First-principles data

## SrLaCuCoO5 (space group Pmm2), double counting: fixed, kelvin: 600
PBEsol+DMFT at 600 K with a fixed double counting, paramagnetic results
paramagnet's largest lasting local moment along one axis by DMFT: 1.7 μB
largest instantaneous local moment along one axis by DMFT: 2.06 μB

## Zn2GeSe4 (space group I-4)
HSEsol results
volume: 23.2 Å³ per atom

## GdPtGe (space group P-6m2)
the Hubbard-I limit (on PBEsol, with multiplets scaled to measurement) results
f ion's valence in the Hubbard-I limit: 3
energy to bring an electron from the filled bands into the f shell, in the Hubbard-I limit: 4.9 eV

## CsHg4Cl5 (space group Cm)
HSE06 results
theoretical least direct gap: 3.51 eV

## Zr6RuCdZn (space group P-6)
r2SCAN results
net magnetic moment: 0.00 μB per atom

## Cu6TaNbS8 (space group F-43m), gap: HSE06, wavelength: 589, thickness: 500
an independent-particle absorption spectrum (r2SCAN, shifted to HSE06's gap) results
theoretical height of the onset of absorption above the band gap: 0.39 eV
spread of the onset of absorption between polarisations: 0.00 eV
absorption coefficient at 589 nm: 0.00 per μm
limiting solar efficiency of a film 500 nm thick: 2.8 %
refractive index at 589 nm: 2.70
birefringence at 589 nm: 0.000

## BeMnSiO4 (space group I-4), double counting: following, kelvin: 600
PBEsol+DMFT at 600 K results
magnetic ions' share of the states at the poorer edge of the gap by DMFT, taken as 0 if there is no gap or a wide band sets it: 57 %
mean lasting moment of the Mn atoms by DMFT: 4.9 μB

## TlCuP2S6 (space group R3)
r2SCAN+rVV10 results
net magnetic moment: 0.00 μB per atom